Simulation summary

PET-OMat-S (machine-learned potential) predicts that CoNi$_{2}$Cu$_{2}$ intermetallic [I4/mmm] has a shear modulus (Hill average) of 69.69 GPa, a Young's modulus (Hill average) of 184.8 GPa, an elastic constant C11 of 306.1 GPa, an elastic constant C12 of 84.82 GPa, an elastic constant C13 of 147.3 GPa and an elastic constant C33 of 223.0 GPa.
PBE0@PBE predicts that the (11-20) surface of PbCdSSe [R3m] (4.2 Å film) has an electron affinity of 2.83 eV.
r²SCAN+rVV10 predicts that an isolated sheet of Sn$_{2}$Ge$_{2}$H (with Br for the outermost H) (remark: doubtful: the gap is so narrow that the bands may be crossed or inverted) has a theoretical band gap of 0.11 eV.
EAM (force field) predicts that Fe [Fm-3m] has a volume of 12.2 Å³/atom. In the lab, it shows a volume of 11.58 Å³/atom (diffraction).
HSEsol predicts that an isolated sheet of VCrO$_{2}$Br$_{2}$ (remark: doubtful) has a magnetic moment of 0.83 μB/atom.
MACE-MPA-0+D3(BJ) (machine-learned potential) predicts that hafnium tin oxide (HfSnO$_{4}$) [I4$_{1}$/a] (remark: doubtful: the cell and its end members may not have kept one structure) has an energy of mixing from HfO2 and SnO2 in the P42/nmc structure of -0.900 meV/atom.
PBE gives ZrO2 [P42/nmc] a volume of 11.6 Å³/atom. Experimentally, it has a volume of 11.13 Å³/atom (diffraction).
PBEsol gives the neutral Ga vacancy (next to 5 Al and 7 Ga) in ordered Ga$_{0.5}$Al$_{0.5}$ [Pm] (32-atom cell) a density of states within about 0.4 eV of the Fermi level of 0.371 states/eV per atom.
PBE gives PtCo$_{2}$NiAl$_{4}$ intermetallic [P4/mmm] a density of states within about 0.4 eV of the Fermi level of 0.487 states/eV per atom and an energy of mixing from PtNi3Al4 and PtCo3Al4 in the P4/mmm structure of 3.938 meV/atom.
PBE predicts that the (110) surface of titanium niobium carbide (TiNbC$_{2}$) [P4/mmm] (6.6 Å film) (remark: doubtful: it includes the strain energy of another functional's geometry) has a surface energy of 1.40 J/m2.
LDA predicts that the (010) surface of TiNbMo$_{2}$ intermetallic [Imm2] (6.6 Å film) (remark: doubtful: it includes the strain energy of another functional's geometry) has a surface energy of 2.87 J/m2.
PET-OMat-S (machine-learned potential) gives a Sb-for-Se substitution in Sn$_{3}$SeTe$_{2}$ [P-3m1] (under -0.75% of biaxial strain in the (0001) plane ({111} on the underlying cubic axes), 1 in 4) a substitution energy of 1.03 eV.
LDA predicts that the neutral As vacancy (next to 1 Al and 3 B) in BAl$_{3}$P$_{2}$As$_{2}$ [P3m1] (32-atom cell, from the pure elements) (remark: doubtful: it includes the strain energy of another functional's geometry) has a formation energy of 2.01 eV.
r²SCAN predicts that the (010) surface of TiNbAl$_{6}$ intermetallic [C2/m] (9.6 Å film) has a work function of 4.41 eV.
PBE gives the neutral Si vacancy (site 1 of 3) in ordered Sn$_{0.125}$Si$_{0.375}$Ge$_{0.5}$ [P3m1] (32-atom cell) a density of states within about 0.4 eV of the Fermi level of 0.188 states/eV per atom.
PET-OMAD-S (machine-learned potential) predicts that tantalum niobium tungsten carbide (Ta$_{2}$Nb$_{3}$WC$_{6}$) [C2/m] (remark: without LO-TO splitting) has a highest zone-center phonon of 683 cm-1.
LDA gives an isolated sheet of TiPtSe$_{2}$Te$_{2}$ [Cm] (2 layers) (remark: doubtful) a work function of 4.98 eV.
PBEsol gives the (010) surface of SnPbSi$_{4}$Ge$_{6}$ [Cm] (6.1 Å film) a mean distance to the nearest neighbour of 2.467 Å, a distance between the film's outermost nuclei of 5.072 Å and a shortest distance between two atoms of 2.369 Å.
SevenNet-l3i5 (machine-learned potential) gives titanium molybdenum silicide (TiMoSi$_{4}$) [F222] a volume of 14.0 Å³/atom.
r²SCAN gives lanthanum scandium indium oxide (La$_{2}$ScInO$_{6}$) [P2$_{1}$/c] (remark: doubtful: it includes the strain energy of another functional's geometry) an energy of mixing from LaInO3 and LaScO3 in the Pnma structure of -1.086 meV/atom.
PBEsol+D3(BJ) gives ordered Mg$_{0.5}$Zn$_{0.5}$Ga$_{1.5}$Al$_{0.5}$O$_{4}$ [R3m] (remark: doubtful: it includes the strain energy of another functional's geometry) a formation energy of -2.28 eV/atom.
PBE gives zirconium tantalum carbide (ZrTaC$_{2}$) [P4/mmm] a density of states within about 0.2 eV of the Fermi level of 0.288 states/eV per atom.
PET-OMat-S (machine-learned potential) gives manganese iron germanide (MnFeGe$_{4}$) [I422] a lowest optical phonon at the zone centre (negative if imaginary) of 126.5 cm⁻¹.
PBE+D3 predicts that the (110) surface of NaBi [P4/mmm] (4.8 Å film) has a density of states within about 0.2 eV of the Fermi level of 0.377 states/eV per atom.
PBEsol predicts that Cr3Si-type Mo$_{3}$Pt has a theoretical band gap of 0.00 eV. Measurements on it find a band gap of 0 eV (A15, a metal, no gap).
PBE+D3(BJ) gives BiSbSeTe$_{2}$ [P2/m] a lowest optical phonon at the zone centre (negative if imaginary) of 45.74 cm⁻¹.
PBE gives Sn5Si [P-3m1] a theoretical gap between filled and empty levels of 0.071 eV.
LDA gives an isolated sheet of ordered HfTe$_{1.5}$S$_{1.5}$ [Pm] (2 layers) (remark: doubtful) a work function of 5.11 eV.
PBEsol predicts that the (0001) surface of ScSn3 [P63/mmc] (11.3 Å film) has a work function of 3.90 eV.
LDA gives a S-for-N substitution in rock salt TiN [Fm-3m] (1 in 16) (remark: doubtful: it includes the strain energy of another functional's geometry) a substitution energy of 3.35 eV.
r²SCAN predicts that the (11-20) surface of Ge$_{2}$SiC [P3m1] (5.3 Å film) has an ionization potential of 4.92 eV.
HSE06 gives neutral Mo on the W site in a sheet of ordered W$_{0.5}$Mo$_{0.5}$Te$_{2}$ (under +0.8% of biaxial strain in its plane, 36-atom cell) an electron affinity of 3.70 eV.